Relaxed structures from a DFT study of interstitial W in MgF2 (P42/mnm)

They can include metastable forms and reference structures, such as a clean host or a free molecule. Learned potentials proposed many of the starting structures, and made any amorphous part.

A periodic cell (F52Mg26W, charge -3, net moment 1 μB), relaxed in HSE06 with forces of up to 0.21 eV/Å left:
79
Lattice="9.2388 0 -3.0447 0 4.6194 -9.1341 4.6194 9.2388 0" pbc="T T T"
F 9.601 6.051 -10.957
F 10.193 12.698 -10.761
F 8.269 10.157 -10.676
Mg 11.56 11.349 -10.686
Mg 6.553 6.903 -10.52
F 7.582 5.162 -10.28
F 9.935 8.443 -10.282
Mg 0.162 4.63 -9.162
Mg 9.208 4.845 -9.239
Mg 6.073 4.472 -9.114
W 4.113 6.046 -9.115
F 7.7 7.841 -9.057
F 1.928 8.184 -9.109
Mg 4.702 8.838 -9.137
F 5.939 10.545 -9.114
F 10.561 10.576 -9.082
F 7.684 12.36 -9.091
Mg 8.975 9.315 -8.993
F 12.264 12.333 -9.036
F 10.508 6.167 -8.78
F 8.106 5.506 -7.662
Mg 6.49 6.878 -7.673
F 3.677 10.027 -7.608
Mg 6.812 11.536 -7.595
F 5.368 12.864 -7.56
F 5.504 3.412 -7.47
Mg 11.539 7.039 -7.497
Mg 1.994 7.069 -7.47
F 10.117 8.442 -7.5
F 12.91 10.078 -7.538
F 8.236 10.182 -7.451
Mg 11.469 11.32 -7.505
F 3.201 5.512 -7.261
F 5.801 8.645 -7.325
Mg 4.6 4.659 -6.224
Mg 9.063 4.729 -6.182
F 3.16 3.228 -6.089
F 7.726 3.201 -6.131
F 10.573 6.073 -6.038
F 7.893 7.752 -6.025
F 3.14 7.934 -5.985
Mg 9.17 9.203 -5.992
Mg 4.587 9.261 -6.039
F 5.866 10.773 -6.01
F 5.995 6.024 -5.89
F 10.662 10.513 -5.938
F 9.855 3.639 -4.882
F 0.77 3.803 -4.659
Mg 2.246 2.395 -4.592
F 5.471 3.723 -4.611
F 3.692 5.643 -4.584
F 8.251 10.147 -4.587
F 8.419 0.942 -4.533
Mg 6.95 2.369 -4.522
F 8.295 5.516 -4.494
Mg 11.556 6.902 -4.517
Mg 6.968 6.974 -4.521
F 10.127 8.286 -4.511
F 5.541 8.382 -4.526
F 6.05 1.364 -3.153
F 3.066 3.466 -3.194
F 1.328 1.478 -3.135
Mg 4.585 4.736 -3.124
F 10.588 6 -3.08
F 5.954 6.158 -3.078
F 7.871 3.159 -3.013
Mg 9.326 4.463 -3.002
F 12.496 7.798 -3.03
F 3.21 7.883 -2.957
F 7.817 7.887 -2.983
Mg 9.296 9.205 -2.981
Mg 4.667 9.253 -3.002
F 3.715 1.285 -2.056
F 5.735 3.991 -1.817
Mg 2.22 2.579 -1.639
F 5.445 8.216 -1.552
F 3.658 5.485 -1.526
Mg 6.886 6.88 -1.479
F 1.93 1.012 -0.481

A periodic cell (F52Mg26W, charge -1, net moment 5 μB), relaxed in HSE06:
79
Lattice="9.2388 0 -3.0447 0 4.6194 -9.1341 4.6194 9.2388 0" pbc="T T T"
Mg 11.539 11.568 -10.878
F 8.353 5.383 -10.657
F 10.134 8.167 -10.72
F 8.478 10.112 -10.664
Mg 7.027 6.865 -10.635
F 10.201 12.899 -10.625
F 11.321 10.115 -9.665
F 6.111 5.941 -9.158
F 8.064 7.715 -9.197
F 3.265 7.805 -9.229
Mg 4.715 9.158 -9.191
F 6.17 10.523 -9.237
F 7.812 12.441 -9.155
Mg 4.691 13.792 -9.156
Mg 4.66 4.539 -9.107
Mg 9.304 4.513 -9.149
F 1.451 5.948 -9.14
F 10.595 5.928 -9.127
Mg 9.449 9.29 -9.126
F 12.524 12.252 -9.127
F 9.742 11.039 -8.302
F 3.991 10.533 -8.038
F 5.826 8.221 -7.898
F 3.611 5.282 -7.654
Mg 7.16 6.864 -7.685
F 8.361 5.361 -7.631
Mg 2.359 6.873 -7.591
F 10.197 8.331 -7.57
Mg 6.988 11.402 -7.644
F 5.561 12.844 -7.635
F 5.713 3.995 -7.503
F 7.981 9.763 -7.408
Mg 11.318 11.594 -7.423
F 12.847 10.345 -7.324
F 3.299 3.047 -6.103
Mg 9.294 4.526 -6.084
F 10.637 5.977 -6.13
W 4.525 7.769 -6.096
Mg 9.225 9.163 -6.069
Mg 3.993 10.338 -6.142
F 7.808 3.233 -6.007
Mg 4.55 4.559 -6.044
F 6.046 5.996 -5.997
F 7.99 7.59 -6.049
F 5.884 10.754 -6.041
F 10.587 10.595 -5.888
Mg 2.353 2.226 -4.551
F 0.958 3.634 -4.551
F 10.205 3.623 -4.587
F 5.573 3.653 -4.563
Mg 2.353 6.894 -4.616
Mg 11.584 6.862 -4.646
F 10.155 8.258 -4.559
F 8.419 0.901 -4.544
Mg 6.989 2.254 -4.502
F 3.623 5.27 -4.471
F 8.409 5.399 -4.542
Mg 7.118 6.822 -4.479
F 8.303 10.024 -4.524
F 5.876 8.293 -4.297
F 10.672 5.959 -3.169
F 12.391 7.935 -3.179
F 6.077 1.335 -3.007
F 1.423 1.365 -3.024
F 3.301 3.081 -3.034
F 7.887 3.157 -3.025
Mg 4.683 4.515 -3.034
Mg 9.32 4.513 -3.038
F 6.123 5.904 -3.036
F 8.029 7.704 -2.976
F 3.245 7.812 -2.996
Mg 4.652 9.182 -3.047
Mg 9.298 9.198 -3.035
F 5.61 3.616 -1.563
F 3.769 5.467 -1.581
F 3.764 0.828 -1.513
Mg 2.359 2.221 -1.52
Mg 7.013 6.866 -1.53
F 5.575 8.252 -1.524

A periodic cell (F52Mg26W, charge +3, net moment 3 μB), relaxed in HSE06 with forces of up to 0.22 eV/Å left:
79
Lattice="9.2388 0 -3.0447 0 4.6194 -9.1341 4.6194 9.2388 0" pbc="T T T"
F 10.493 13.099 -10.793
F 10.251 8.534 -10.663
F 8.25 9.949 -10.652
Mg 11.541 11.275 -10.701
Mg 6.963 7.207 -10.613
F 8.015 5.385 -10.522
Mg 9.43 4.631 -9.221
F 10.574 6.183 -9.2
F 3.304 7.826 -9.154
F 7.957 12.118 -9.151
F 12.474 12.405 -9.186
W 2.323 4.626 -9.13
Mg 6.513 4.586 -9.076
F 5.942 6.344 -9.135
F 1.306 6.366 -9.12
F 7.991 7.804 -9.088
Mg 4.63 9.242 -9.135
Mg 9.301 9.239 -9.089
F 5.959 10.658 -9.115
F 10.586 10.718 -9.112
F 8.09 5.384 -7.827
F 1.165 3.752 -7.659
F 5.683 3.74 -7.611
F 3.458 5.492 -7.646
Mg 6.978 7.102 -7.554
F 10.301 8.429 -7.567
F 5.654 8.489 -7.577
F 3.674 9.985 -7.557
F 12.939 10.06 -7.555
Mg 2.363 7.209 -7.547
F 8.336 9.976 -7.535
Mg 6.966 11.277 -7.535
Mg 11.561 11.378 -7.539
F 7.905 3.184 -6.172
Mg 4.601 4.622 -6.165
Mg 9.173 4.666 -6.169
F 5.954 6.107 -6.176
F 10.503 6.123 -6.16
F 3.282 3.125 -6.148
F 7.998 7.744 -6.019
F 3.343 7.805 -6.024
Mg 4.681 9.214 -6.009
Mg 9.327 9.199 -6.008
F 5.95 10.692 -6.022
F 10.596 10.681 -6.008
Mg 2.322 2.315 -4.568
Mg 6.944 2.492 -4.641
F 0.963 3.807 -4.608
F 5.562 3.806 -4.626
F 10.169 3.893 -4.644
F 8.203 5.441 -4.611
F 3.626 5.479 -4.642
Mg 11.521 6.764 -4.626
Mg 6.908 6.908 -4.585
Mg 2.355 6.956 -4.552
F 12.814 10.124 -4.571
F 5.637 8.389 -4.491
F 8.3 10.061 -4.525
F 10.415 8.488 -4.351
F 7.915 3.148 -3.064
F 3.315 3.174 -3.114
Mg 9.201 4.625 -3.093
Mg 4.581 4.654 -3.126
F 5.919 6.063 -3.112
F 10.51 6.064 -3.09
Mg 11.994 9.283 -3.102
F 1.365 1.502 -2.987
F 6.031 1.461 -3.001
F 12.555 7.524 -3.046
F 7.927 7.682 -2.98
F 3.307 7.761 -2.961
Mg 4.66 9.248 -2.97
Mg 9.073 9.235 -2.957
Mg 2.298 2.591 -1.6
F 5.59 3.879 -1.579
F 3.608 5.379 -1.558
Mg 6.899 6.654 -1.589
F 3.477 0.875 -1.477
F 5.804 8.372 -1.49

A periodic cell (F52Mg26W, charge +5, net moment 1 μB), relaxed in DD-RSH-CAM with forces of up to 0.36 eV/Å left:
79
Lattice="9.2388 0 -3.0447 0 4.6194 -9.1341 4.6194 9.2388 0" pbc="T T T"
F 8.119 5.447 -10.835
F 10.312 13.094 -10.656
Mg 7.074 7.178 -10.614
F 10.317 8.372 -10.627
F 8.483 10 -10.597
Mg 11.556 11.455 -10.587
Mg 9.181 4.659 -9.164
Mg 4.859 4.815 -9.171
F 1.399 6.147 -9.205
F 10.545 6.07 -9.199
F 6.018 6.288 -9.234
F 12.479 12.469 -9.182
Mg 0.121 4.719 -9.135
F 3.359 7.794 -9.076
F 7.996 7.871 -9.066
Mg 9.421 9.214 -9.051
F 10.622 10.718 -9.075
Mg 4.606 9.234 -8.98
F 5.94 10.697 -8.939
F 3.653 5.429 -7.767
F 0.948 3.777 -7.653
F 5.491 3.768 -7.701
F 8.236 5.521 -7.663
Mg 11.542 11.72 -7.665
Mg 2.368 6.92 -7.579
Mg 6.934 7.009 -7.642
F 8.289 10.14 -7.553
F 12.763 10.111 -7.567
F 5.566 8.43 -7.486
F 3.686 10.122 -7.528
F 10.37 8.496 -7.389
Mg 6.765 11.429 -7.396
Mg 4.537 4.626 -6.185
F 5.916 6.04 -6.233
F 3.221 3.138 -6.096
F 7.844 3.21 -6.109
Mg 9.172 4.654 -6.141
F 10.545 6.02 -6.113
F 7.857 7.761 -6.092
Mg 11.96 9.31 -6.077
F 3.275 7.753 -6
Mg 9.072 9.231 -6.025
Mg 4.528 9.262 -5.99
F 10.629 10.704 -6.026
F 5.939 10.653 -5.861
Mg 6.932 6.629 -4.772
F 10.505 8.525 -4.727
F 0.868 3.814 -4.588
F 10.204 3.849 -4.609
F 5.515 3.877 -4.63
F 3.587 5.4 -4.642
F 8.302 5.381 -4.559
Mg 11.554 6.672 -4.612
Mg 2.252 6.774 -4.61
Mg 2.261 2.563 -4.549
Mg 6.928 2.651 -4.517
F 5.934 8.391 -4.252
F 7.971 9.947 -4.254
F 12.507 10.086 -4.344
F 8.143 7.737 -3.536
F 5.986 6.053 -3.169
Mg 4.549 4.666 -3.127
F 3.246 7.548 -3.051
F 12.437 7.866 -3.079
F 1.5 1.496 -2.969
F 5.975 1.807 -2.957
F 3.268 3.22 -3.008
F 7.971 3.29 -3.021
Mg 9.385 4.614 -3.02
F 10.662 6.081 -3.027
Mg 11.132 9.28 -3.023
W 7.026 9.021 -2.798
F 5.419 8.831 -1.836
F 3.467 0.782 -1.546
F 5.833 4.127 -1.47
F 3.749 5.41 -1.472
Mg 6.738 5.904 -1.467
Mg 2.34 2.626 -1.416
F 7.357 7.773 -1.349

A periodic cell (F52Mg26W, net moment 2 μB), relaxed in DD-RSH-CAM with forces of up to 0.18 eV/Å left:
79
Lattice="9.2388 0 -3.0447 0 4.6194 -9.1341 4.6194 9.2388 0" pbc="T T T"
Mg 8.917 4.675 -11.945
F 10.377 12.974 -10.868
Mg 6.898 6.998 -10.674
F 8.304 9.983 -10.743
F 10.2 8.503 -10.573
Mg 11.604 11.488 -10.642
F 8.124 5.511 -10.446
F 8.229 12.31 -9.711
Mg 4.962 4.575 -9.372
F 6.064 10.619 -9.185
W 2.327 4.631 -9.142
F 6.03 6.115 -9.102
F 3.2 7.868 -9.085
F 7.82 7.874 -9.123
Mg 4.632 9.243 -9.135
Mg 9.19 9.303 -9.112
F 10.611 10.681 -9.125
Mg 9.153 4.664 -8.98
F 10.536 6.121 -8.976
F 12.288 12.506 -9.038
F 1.032 6.175 -8.557
F 5.467 3.782 -7.644
Mg 6.929 6.97 -7.601
F 5.52 8.361 -7.598
F 10.143 8.401 -7.609
F 3.746 10.127 -7.576
F 12.974 10.148 -7.568
F 8.281 10.206 -7.621
Mg 11.523 11.54 -7.585
F 8.291 5.537 -7.494
Mg 11.546 6.959 -7.542
Mg 6.736 11.546 -7.543
F 3.378 5.56 -7.449
Mg 2.25 7.129 -7.442
F 5.122 12.742 -7.295
F 3.17 3.2 -6.066
F 7.858 3.197 -6.089
Mg 4.544 4.625 -6.117
F 5.974 6.048 -6.126
F 10.669 6.009 -6.064
F 7.835 7.858 -6.118
Mg 9.227 9.279 -6.137
F 10.645 10.67 -6.093
Mg 9.277 4.588 -6.044
F 3.218 7.894 -5.983
Mg 4.64 9.23 -6.033
F 6.032 10.583 -6.021
F 10.211 8.329 -4.687
Mg 2.323 2.314 -4.569
Mg 6.98 2.327 -4.597
F 5.529 3.718 -4.613
F 10.222 3.659 -4.561
F 3.706 5.544 -4.578
F 8.36 5.466 -4.573
Mg 6.958 6.907 -4.64
Mg 11.574 6.897 -4.58
F 5.559 8.322 -4.559
F 8.38 10.154 -4.623
F 0.884 3.712 -4.514
F 13.036 10.086 -4.539
F 6.047 5.973 -3.154
F 7.966 7.746 -3.205
Mg 9.35 9.202 -3.201
F 1.476 1.427 -3.072
F 6.217 1.359 -3.144
F 7.892 3.185 -3.056
F 3.232 3.283 -3.115
Mg 4.624 4.636 -3.103
Mg 9.313 4.563 -3.07
F 10.683 5.992 -3.059
F 12.472 7.752 -3.079
F 3.291 7.818 -3.011
Mg 4.72 9.242 -3.02
F 4.146 1.129 -1.844
Mg 7.015 6.737 -1.696
F 5.885 8.305 -1.686
Mg 2.53 2.317 -1.593
F 5.518 3.74 -1.561
F 3.744 5.506 -1.538

A periodic cell (F52Mg26W, charge -1, net moment 5 μB), relaxed in DD-RSH-CAM:
79
Lattice="9.2388 0 -3.0447 0 4.6194 -9.1341 4.6194 9.2388 0" pbc="T T T"
Mg 11.544 11.584 -10.913
F 8.366 5.386 -10.665
F 10.138 8.174 -10.741
F 8.5 10.105 -10.659
Mg 7.025 6.861 -10.635
F 10.2 12.903 -10.645
F 11.322 10.154 -9.719
F 3.27 7.798 -9.254
Mg 9.302 4.519 -9.151
F 1.462 5.95 -9.154
F 6.138 5.921 -9.158
F 8.05 7.709 -9.205
Mg 4.722 9.163 -9.199
F 6.177 10.537 -9.232
Mg 4.692 13.8 -9.16
Mg 4.67 4.534 -9.113
F 10.6 5.912 -9.131
Mg 9.488 9.271 -9.146
F 12.544 12.253 -9.147
F 7.849 12.401 -9.133
F 9.821 10.942 -8.247
F 3.998 10.527 -8.045
F 5.821 8.193 -7.927
F 3.648 5.291 -7.66
Mg 7.17 6.871 -7.696
F 8.369 5.368 -7.623
Mg 2.349 6.862 -7.611
F 10.143 8.3 -7.562
Mg 6.96 11.414 -7.632
F 5.553 12.863 -7.644
F 5.677 3.943 -7.497
F 7.968 9.813 -7.369
Mg 11.324 11.585 -7.372
F 12.853 10.361 -7.334
Mg 3.968 10.369 -6.154
F 3.266 3.067 -6.093
Mg 9.291 4.531 -6.078
F 10.653 5.972 -6.13
W 4.531 7.782 -6.101
Mg 9.21 9.173 -6.069
F 7.799 3.233 -5.986
Mg 4.553 4.544 -6.044
F 6.017 5.999 -5.988
F 7.945 7.604 -6.045
F 5.856 10.798 -6.034
F 10.604 10.595 -5.851
Mg 11.584 6.868 -4.659
F 5.564 3.647 -4.553
F 10.193 3.627 -4.588
Mg 2.332 6.89 -4.613
F 10.134 8.265 -4.564
F 8.424 0.898 -4.543
Mg 2.338 2.234 -4.548
Mg 6.989 2.253 -4.481
F 0.939 3.646 -4.54
F 3.667 5.281 -4.476
F 8.415 5.407 -4.545
Mg 7.109 6.814 -4.471
F 8.303 10.035 -4.52
F 5.842 8.247 -4.262
F 10.677 5.976 -3.192
F 12.397 7.928 -3.197
F 6.083 1.333 -2.999
F 1.43 1.365 -3.026
F 3.279 3.088 -3.041
F 7.884 3.152 -3.018
Mg 4.686 4.514 -3.032
Mg 9.32 4.521 -3.043
F 6.151 5.895 -3.019
F 8.014 7.704 -2.974
F 3.235 7.816 -2.993
Mg 4.651 9.183 -3.038
Mg 9.29 9.197 -3.04
F 5.605 3.618 -1.566
F 3.781 5.465 -1.588
F 3.772 0.816 -1.515
Mg 2.362 2.225 -1.527
Mg 7.028 6.864 -1.518
F 5.583 8.265 -1.511
